Computed values

Q: What does r2SCAN give for the La-Zr-Ir compound LaZr₂Ir₂ (I4/mmm)?
A: The unit cell dimension a is 4.565 angstrom, the lattice constant c is 10.96 angstrom, the crystallographic density D_x is 10.27 g/cc, the average nearest-neighbour interatomic distance is 2.821 angstrom, the shortest Zr–X distance (X in the first shell) is 2.694 angstrom and the longest Zr–X distance (X = first-shell neighbor) is 2.694 angstrom.

Q: What does r2SCAN give for the Ni-Au-Zn compound NiAu₂Zn (Fm-3m)?
A: The unit cell dimension a is 6.165 angstrom, the crystallographic density D_x is 14.68 g/cc and the average nearest-neighbour interatomic distance is 2.670 angstrom.

Q: What does r2SCAN give for CuBS₂ (I-42d) (ε_[110] = +0.5%, uniaxial)?
A: The unit cell dimension a is 5.000 angstrom, the lattice constant c is 9.019 angstrom, the crystallographic density D_x is 4.079 g/cc, the average nearest-neighbour interatomic distance is 2.027 angstrom, the shortest S–X distance (X in the first shell) is 1.948 angstrom and the longest S–X distance (X = first-shell neighbor) is 1.951 angstrom.
As measured, unstrained CuBS2 (I-42d) has a = 5.044, c = 8.947 Å (powder X-ray diffraction).

Q: What does r2SCAN give for barium tungsten nitride (BaWN₃) (C2/m)?
A: The unit cell dimension a is 13.84 angstrom, the unit-cell parameter b is 3.896 angstrom, the lattice constant c is 6.498 angstrom, the crystallographic density D_x is 7.145 g/cc, the average nearest-neighbour interatomic distance is 1.912 angstrom and the conventional-cell β is 105.5 degrees.